formula, space group, system, functional, remark, result, experimental value
cubic SnSr6SiO2, Fm-3m, -, PBEsol+D3(BJ), doubtful: the cell and its end members may not have kept one structure, formation energy referenced to the Pm-3m phases of Sr3SnO and Sr3SiO 4.393 meV atom⁻¹, -
δ-GaSe, P63mc, "+2% uniaxial strain along [1-100], other dimensions held", rVV10, -, theoretical bandgap energy 0.16 eV, "GaSe (P63mc): band gap 3.0 eV (film, 2 layers, 77 K, scanning tunnelling spectroscopy)"
hexagonal NiMoAs, P-62m, -, r2SCAN meta-GGA, "doubtful: the average over energy may be far from the value at the Fermi level itself, and can even change the other way", density of states N(E) averaged over approximately EF ± 0.2 eV 0.778 states/eV per atom, -
cubic CuMoNbTi, F-43m, "+1% biaxial strain in the (001) plane, other dimensions held", PET-MAD-S 1.6 (machine-learned potential), -, E_strained − E_unstrained 3.472 meV atom⁻¹; mean in-plane stress σ∥ (positive = tensile) 3.493 GPa, -
tetragonal GaTlLa4Mg2N2, I4/mmm, -, r2SCAN+D3(BJ)-ATM+SOC, -, density of states N(E) averaged over approximately EF ± 0.4 eV 0.391 states/eV per atom, -
trigonal MoWSi2C4, P3m1, "+2% uniaxial strain along [0001], other dimensions held", r2SCAN meta-GGA, -, minimum optical phonon frequency ω_min at the Γ point (imaginary modes negative) 77.17 cm^-1, -
rhombohedral ordered In0.8Al0.2P, R3m, -, GFN1-xTB (tight binding), -, minimum optical phonon frequency ω_min at the Γ point (imaginary modes negative) 34.85 cm^-1, -
rhombohedral NbTi2Se6, R-3, -, rVV10, -, compression modulus 41 GPa, -